Formula & Symmetry & System & Theory & Remark & Maximum zone-center phonon frequency (no LO-TO splitting) [cm^-1] & experiment \\
\hline
SrCd2SnSi & I4mm & - & HSE06 & without LO-TO splitting & 312 & - \\
C$_2$HgN$_2$S$_2$ & #14 & - & rVV10 & without LO-TO splitting & 2109 & C2HgN2S2 (C2/m): highest zone-centre phonon = 2112 cm⁻¹ (Raman spectroscopy) \\
Zn8SeTe7 & P-42m & - & PET-MAD-S 1.6 (machine-learned potential) & without LO-TO splitting & 203 & - \\
Sr$_2$Cr$_3$As$_2$O$_2$ & #119 & - & r2SCAN & without LO-TO splitting & 468 & - \\
NaCuHgSnS$_4$ & #82 & - & r2SCAN & without LO-TO splitting & 336 & - \\
IO2F & Cc & - & r2SCAN+D3(BJ) & doubtful: it relaxed to a cell whose proportions differ from the given one's by over 8%; without LO-TO splitting & 890 & - \\
ScHf$_4$Ti & #38 & under biaxial strain of +1.2% in the (100) plane & PBEsol & without LO-TO splitting & 221 & - \\
V$_3$Al & #123 & - & MACE-MPA-0 (machine-learned potential) & without LO-TO splitting & 285 & - \\